Simulation summary

| formula | symmetry | case | functional | volume [Å³ per atom] | experiment |
|---|---|---|---|---|---|
| rhombohedral Pb6CdSTe6 | R3m, #160 | - | DFT-PBEsol | 31.2 | - |
| trigonal KCaBiI6 | P312, #149 | +0.8% (0001) biaxial strain | DFT-PBEsol | 45.3 | - |
| SrPtAs | P63/mmc | - | AM05 | 23.3 | - |
| YPt2Si2 | I4/mmm | - | r²SCAN+rVV10 | 17.0 | - |
| CaO | - | - | DFT (LDA) | 13.1 | volume = 13.92 Å³/atom (298 K, diffraction) |
| monoclinic Ni3CuPt2 | C2/m, #12 | - | DFT-HSE06 | 13.1 | - |
| triclinic GaBr2I | P-1, #2 | 6 GPa | r²SCAN+D3(BJ) | 27.2 | - |
| triclinic AuInTe2 | P1, #1 | - | PET-OMAD-S (machine-learned potential) | 29.6 | - |
| orthorhombic Ti3V3Mo2WCo3 | Imm2, #44 | - | DFT-HSE06 | 13.4 | - |
| tetragonal Ag2Cu2TiS4 | I-42m, #121 | - | PBE0 | 20.3 | - |
| monoclinic Hg2Cd2Se3Te | Pm, #6 | - | PET-OMAD-S+D3(BJ) (machine-learned potential) | 28.9 | - |
| MgCd2Te3 | P3m1 | - | PET-OMAD-S (machine-learned potential) | 33.9 | - |